Computed values

hexagonal lithium peroxide, Zr_Li center (site 2 of 2), 1 in 16 | HSE06 | calculated max. energy gap near EF 2.677 eV | calculated gap between the highest occupied and lowest unoccupied levels 1.512 eV | cell spin magnetic moment 3 Bohr magnetons | maximum atom-resolved spin moment 0.437 Bohr magnetons; vs experiment: undoped LiO (P63/mmc): optical gap 3.0 eV (powder, 295 K, UV/Vis diffuse reflectance)
Au₇Ag₂In₂ (C2/m, No. 12) | r2SCAN | lattice constant a 9.191 angstrom | b 9.812 angstrom | cell length c 5.344 angstrom
TiPt₇ (C2/m, No. 12), Zr_Ti center, 1 in 4 | r2SCAN | lattice constant a 5.567 angstrom | b 5.566 angstrom | cell length c 8.397 angstrom | doped-site bond distance d_avg, averaged over the 12 nearest neighbours 2.791 angstrom | relative change in volume per atom 1.083 %
stibnite (antimony(III) sulfide), Pb_Sb center (3-fold site), 1 in 16 | HSE06+D3(BJ) | calculated max. energy gap near EF 1.694 eV | calculated gap between the highest occupied and lowest unoccupied levels 0.000 eV; vs experiment: undoped Sb2S3 (orthorhombic stibnite, Pnma): band gap 1.7 eV (single crystal, optical absorption)
TaS2 (R-3m), Au substituting for Ta, 1 in 8 | r2SCAN+rVV10 | electronic DOS in a window of about ±0.4 eV centered on the Fermi energy 0.439 states/eV per atom
Pb3Zn2S2Te3 (Cm), neutral Te vacancy (site 2 of 3), 30-atom cell, from the pure elements | MACE-MPA-0 (machine-learned potential) | E_f 0.88 eV
Ti₃Fe₂Ga (110) surface (P4/mmm, No. 123), 8.2 Å film | r2SCAN | electronic DOS in a window of about ±0.2 eV centered on the Fermi energy 0.594 states/eV per atom
WGeAs (C2/m, No. 12) | PBEsol | heat of formation -0.09 eV/atom
bismuth oxysulfide (100) surface (Pnnm, No. 58), 3.8 Å film | HSE06 | specific surface energy 0.29 J m-2
SrSb2O6 (C2/m) | r2SCAN (remark: doubtful) | hole conductivity effective mass (directional harmonic mean) 4.468 m₀
Li₅CrCl₈ (Cmmm, No. 65), neutral Cr_Li center (site 2 of 2), 28-atom cell | r2SCAN | average outward movement of the atoms coordinating the defect site -0.043 angstrom | displacement d_max of the most displaced host atom 0.187 angstrom
Ca₄HfNb₃N₈ (R3̄m, No. 166), neutral Va_N center (next to 3 Ca and 3 Nb), 32-atom cell | PBEsol | electronic DOS in a window of about ±0.4 eV centered on the Fermi energy 0.315 states/eV per atom
CoPt4Cu5 (P-1) | PBEsol | magnetization M 0.26 μB/atom
AuCu₄ (010) surface (Immm, No. 71), 3.5 Å film | HSE06 | calculated band gap Eg 0.00 eV
RbBaHgBi (110) surface (F4̄3m, No. 216), 5.9 Å film | HSE06 | calculated min. direct gap 1.311 eV
In2PBi (I-42d) | HSE06 (remark: doubtful: it includes the strain energy of another functional's geometry) | heat of formation -0.15 eV/atom